LiNbO3-type MgSiO3, +1.2% biaxial strain in the (0001) plane by MACE-MPA-0 (machine-learned potential) => mean atomic volume 9 Å³/atom [experimental value: unstrained MgSiO3 (Pbca): volume = 10.42 Å³/atom (diffraction)]
TaNb2C3 (Immm) by DFT-PBE => mean atomic volume 11 Å³/atom
Mg6As3Bi (R-3m, #166), +0.75% biaxial strain in the (0001) plane by PET-OMat-S (machine-learned potential) => mean atomic volume 26 Å³/atom
cubic BiRb3, +0.8% uniaxial strain along [110] by DFT-r2SCAN => mean atomic volume 46 Å³/atom
B6N5P (Cm, #8), +1.2% biaxial strain in the (001) plane by DFT-PBE => mean atomic volume 7 Å³/atom
GaNiSr2O5 (Ima2, #46) by PBE+U => mean atomic volume 14 Å³/atom
AlScLa2O6 (P4/mmm, #123) by DFT-PBE => mean atomic volume 12 Å³/atom
FeCo (Pm-3m, #221) by DFT-PBEsol => mean atomic volume 11 Å³/atom [experimental value: volume = 11.66 Å³/atom (diffraction)]
NiNa2KO3 (Cmcm, #63) by PBE+U => mean atomic volume 15 Å³/atom
ordered HfS0.5SeTe0.5 (P3m1, #156) by PBE+D3(BJ) => mean atomic volume 25 Å³/atom
ordered In0.5Ga0.25Al0.25As (P-42m, #111) by DFT-PBE => mean atomic volume 26 Å³/atom
Cu3Te2 (P4mm, #99) by DFT-PBEsol => mean atomic volume 19 Å³/atom
TiSnSe4 (P2/m), -2% biaxial strain in the (100) plane by PBE+D3(BJ) => mean atomic volume 23 Å³/atom
V4Sr3Li2O13 (I4/mmm, #139) by PBE+U => mean atomic volume 11 Å³/atom
wurtzite InN (P63mc), -1.5% biaxial strain in the (10-10) plane by PBE+D3(BJ) => mean atomic volume 15 Å³/atom [experimental value: unstrained InN (P63mc): volume = 15.39 Å³/atom (diffraction)]
WNbS3Te (Pm, #6), -0.5% biaxial strain in the (001) plane by PBE+D3(BJ) => mean atomic volume 19 Å³/atom